| Crystal | Space group | System | Functional | Remark | Result | expt. |
|---|---|---|---|---|---|---|
| Mn2P | P-62m | spins ferromagnetic | WC | - | magnetization M 1.1 μB/atom | - |
| Zr2CN | C2/m, No. 12 | -0.8% uniaxial strain along [010] | DFT (LDA) | - | density of states N(E) averaged over approximately E_F ± 0.4 eV 0.286 states/eV per atom; energy difference ΔE with respect to the unstrained lattice 1.052 meV per atom; uniaxial stress (+ tensile, − compressive) -3.311 GPa | - |
| aluminum sulfide AlS | - | atomically thin sheet | DFT-r2SCAN | - | lowest optical phonon frequency at Γ (imaginary shown as negative) 89.57 cm^-1 | - |
| IrAg3 | Pmm2 | - | DFT-PBEsol | - | magnetization M 0.0 μB/atom | - |
| tungsten titanium nitride WTi3N4 | P-3m1, No. 164 | - | DFT (LDA) | - | calculated density 8.400 g/cm^3; ⟨d_NN⟩ 2.115 Å; cell parameter a 2.864 Å; cell length c 10.67 Å; average nearest-neighbor distance at the 6-coordinate Ti site 2.109 Å | - |
| GdPd3 | Pm-3m | +0.8% biaxial strain in the (110) plane | DFT-r2SCAN | - | mean carrier speed at the Fermi energy 5.785 10⁵ m/s; maximum site-projected spin moment 6.821 Bohr magnetons | - |
| GaBSb2 | P3m1, No. 156 | - | DFT-r2SCAN | - | density of states N(E) averaged over approximately E_F ± 0.2 eV 0.055 states/eV per atom | - |
| SnSi3CGe3 | Cm | - | PET-MAD-S 1.6 (machine-learned potential) | - | heat of formation 0.2 eV atom⁻¹ | - |
| tungsten hafnium oxide WHfO4 | Cmmm, No. 65 | on the lattice of WRuO4 | DFT (LDA) | - | density of states N(E) averaged over approximately E_F ± 0.2 eV 0.532 states/eV per atom | - |
| yttrium gallium aluminum nitride YGa2AlN4 | P2/m, No. 10 | on the lattice of YSc2AlN4 | r²SCAN+rVV10 | - | bulk modulus B 126 GPa | - |
| θ-Al2O3 | - | +2% biaxial strain in the (001) plane | DFT-PBE | - | largest O–ligand distance in the first coordination shell 2.051 Å; out-of-plane strain normal to (001) -0.899 % | - |
| iron antimonide FeSb2 | I4/mcm, No. 140 | +1% uniaxial strain along [001], other dimensions held | DFT-PBEsol | - | magnetization M 0.0 μB/atom | - |
| rhombohedral BiAlO3 | - | - | PET-OMat-S (machine-learned potential) | - | lowest optical phonon frequency at Γ (imaginary shown as negative) 79.62 cm^-1 | - |
| YTaO4 | P21 | - | DFT-PBE | - | heat of formation -3.2 eV atom⁻¹ | YTaO4 (M' monoclinic, P2/c): formation enthalpy = -2067 kJ/mol (powder, 298 K, oxide melt solution calorimetry with literature oxide enthalpies) |
| In2PAs | Pmn2_1, No. 31 | - | DFT-PBEsol | - | heat of formation -0.2 eV atom⁻¹ | - |
| Ni2OS | P3m1, No. 156 | - | MACE-MPA-0 (machine-learned potential) | - | elastic tensor component C44 25.74 GPa; Hill-averaged Poisson ratio 0.277; longitudinal wave speed c_L in a polycrystal 4.866 km s⁻¹; aggregate shear-wave velocity V_S 2.701 km s⁻¹; Debye temperature from elastic wave velocities 358.6 K | - |
| AgCu2Sn | Pmmn | - | DFT-PBE | doubtful: it includes the strain energy of another functional's geometry | heat of formation 0.1 eV atom⁻¹ | - |
| intermetallic WRu2Co | P4/mmm, No. 123 | - | DFT-PBE | - | Debye temperature from elastic wave velocities 477.4 K | - |
| Bi4S3Te3 | - | atomically thin sheet | DFT-PBEsol | - | electron effective mass 0.11 mₑ | - |
| chromium titanium niobium nitride CrTiNbN3 | P-3m1, No. 164 | +3.6% uniaxial strain along [0001] | DFT-PBEsol | - | magnetization M 0.4 μB/atom | - |
| intermetallic LaAl4 | I4/mmm, No. 139 | - | LAK | - | density of states N(E) averaged over approximately E_F ± 0.2 eV 0.469 states/eV per atom | - |
| cadmium mercury telluride Cd4HgTe5 | R3m, No. 160 | - | AM05 | doubtful: the gap is so narrow that the bands may be inverted | electron effective mass 0.03 mₑ | - |
| GaInNSb | P3m1, No. 156 | at 0.5 GPa | rVV10 | - | relative volume change -1.149 % | - |
| MoW3S6Se2 | Cm, No. 8 | +0.8% uniaxial strain along [001] | DFT-r2SCAN | - | hole eff. mass (directional harmonic avg.) 0.663 mₑ | - |